Simulation summary

- BiIn<sub>3</sub> [Fm-3m]: DFT (PBE) DOS within ~0.2 eV of E<sub>F</sub> 0.530 states/eV per atom
- Mg3Ru2 [P4132]: DFT (PBEsol) lattice parameter a 6.883 Å, mass per unit volume 5.604 g cm⁻³, average nearest-neighbor distance ⟨d<sub>NN</sub>⟩ 2.688 Å [experiment: a = 6.935 Å (293 K, diffraction)]
- silver tantalate [Pm-3m], on the lattice of KTaO3: HSE06@PBE calculated E<sub>g</sub>^dir 4.122 eV
- AsGaInSb [Pmm2], +0.75% biaxial strain in the (010) plane: DFT (r2SCAN) longest In–X distance (X = first-shell neighbor) 2.799 Å, strain component in the direction normal to (010) -0.427 %